Simulation summary

formula; symmetry; functional; atomic volume [A^3/atom]; observed
MoO6TeZn; #18; r2SCAN+D4; 13.0; volume 13.16 Å³/atom (293 K, diffraction)